Simulation summary

Al2PSb (space group R3m) was studied in DFT-HSE06 (remark: without LO-TO splitting), where its ω$_{max}$(Γ) equals 440 cm^-1. Within DFT-r2SCAN, tetragonal ZrAlGa$_{2}$ (space group #123) (keeping the ZrZnGa$_{2}$ lattice) (remark: without LO-TO splitting) is found to have an ω$_{max}$(Γ) of 310 cm^-1. Within DFT-r2SCAN, rhombohedral KGeH$_{3}$ (germylpotassium) (space group #160) (remark: without LO-TO splitting) is found to have an ω$_{max}$(Γ) of 1714 cm^-1. orthorhombic BeMg$_{4}$Se$_{3}$Te$_{2}$ (space group #44) was studied in DFT-PBEsol (remark: without LO-TO splitting), where its ω$_{max}$(Γ) equals 453 cm^-1. Ti2VSi3 (space group Amm2) (+0.8% biaxial strain in the (100) plane) was studied in DFT-r2SCAN (remark: without LO-TO splitting), where its ω$_{max}$(Γ) equals 413 cm^-1. orthorhombic Pd$_{5}$Hg (space group #65) was studied in PET-OMat-S (machine-learned potential) (remark: without LO-TO splitting), where its ω$_{max}$(Γ) equals 187 cm^-1. Within DFT-r2SCAN, wurtzite GaP (space group P63mc) (remark: without LO-TO splitting) is found to have an ω$_{max}$(Γ) of 375 cm^-1. In the lab, GaP (zincblende, F-43m) shows a highest zone-centre phonon of 365 cm⁻¹ (quoted experimental phonon frequency). trigonal HgCd$_{2}$SSe$_{2}$ (space group #156) was studied in PET-MAD-S 1.6 (machine-learned potential) (remark: without LO-TO splitting), where its ω$_{max}$(Γ) equals 259 cm^-1. tetragonal Au$_{3}$AgBi$_{2}$ (space group #139) was studied in SevenNet-0 (machine-learned potential) (remark: without LO-TO splitting), where its ω$_{max}$(Γ) equals 124 cm^-1. rhombohedral In$_{2}$Al$_{5}$As$_{4}$P$_{3}$ (space group #160) ((0001) biaxial strain, ε = +0.5%) was studied in DFT-r2SCAN (remark: without LO-TO splitting), where its ω$_{max}$(Γ) equals 448 cm^-1. orthorhombic GeAsSe (space group #52) ((001) biaxial strain, ε = -1.5%) was studied in rVV10 (remark: without LO-TO splitting), where its ω$_{max}$(Γ) equals 301 cm^-1. Sc2FeRuIn2 (space group Amm2) was studied in SOGGA (remark: without LO-TO splitting), where its ω$_{max}$(Γ) equals 284 cm^-1. HfSe (space group P-6m2) (on the lattice of TiSe) was studied in DFT-PBEsol (remark: without LO-TO splitting), where its ω$_{max}$(Γ) equals 291 cm^-1. tetragonal ordered In$_{0.5}$Ga$_{0.5}$Sb (space group #115) (applied [110]–[001] shear of +5.4%) was studied in PET-MAD-S 1.6 (machine-learned potential) (remark: without LO-TO splitting), where its ω$_{max}$(Γ) equals 213 cm^-1. monoclinic Sr$_{2}$Cd$_{4}$AlInSi$_{2}$ (space group #5) was studied in PET-OMAD-S (machine-learned potential) (remark: without LO-TO splitting), where its ω$_{max}$(Γ) equals 318 cm^-1. tetragonal BaMgAu$_{2}$Zn (space group #119) was studied in MACE-MPA-0 (machine-learned potential) (remark: without LO-TO splitting), where its ω$_{max}$(Γ) equals 206 cm^-1. tetragonal Y$_{3}$Ru$_{2}$Ni (space group #123) was studied in DFT-r2SCAN (remark: without LO-TO splitting), where its ω$_{max}$(Γ) equals 221 cm^-1. orthorhombic CaMgSeS (space group #38) (uniaxial strain ∥ [010]: -1.2%) was studied in MACE-MPA-0 (machine-learned potential) (remark: without LO-TO splitting), where its ω$_{max}$(Γ) equals 320 cm^-1. Within DFT-PBEsol, monoclinic Ca$_{2}$NiN$_{2}$ (space group #12) (remark: without LO-TO splitting) is found to have an ω$_{max}$(Γ) of 681 cm^-1. RhPt5 (space group C2/m) was studied in DFT-r2SCAN (remark: without LO-TO splitting), where its ω$_{max}$(Γ) equals 207 cm^-1. Within rVV10, trigonal InGa$_{3}$Te$_{3}$S (space group #156) (external pressure of 0.5 GPa) (remark: without LO-TO splitting) is found to have an ω$_{max}$(Γ) of 272 cm^-1. rhombohedral InAl$_{3}$P$_{2}$As$_{2}$ (space group #160) ((0001) biaxial strain, ε = -1%) was studied in DFT-PBEsol (remark: without LO-TO splitting), where its ω$_{max}$(Γ) equals 448 cm^-1. Within DFT-PBEsol, Ag2Se (space group P-3m1) (remark: without LO-TO splitting) is found to have an ω$_{max}$(Γ) of 120 cm^-1. Within BEEF-vdW, 3R graphite (carbon) (applied [1$\bar{1}$00]–[11$\bar{2}$0] shear of +3.38%) (remark: without LO-TO splitting) is found to have an ω$_{max}$(Γ) of 1584 cm^-1. Experiment gives unstrained C (diamond, Fd-3m) a highest zone-centre phonon of 1332 cm⁻¹ (single crystal, Raman).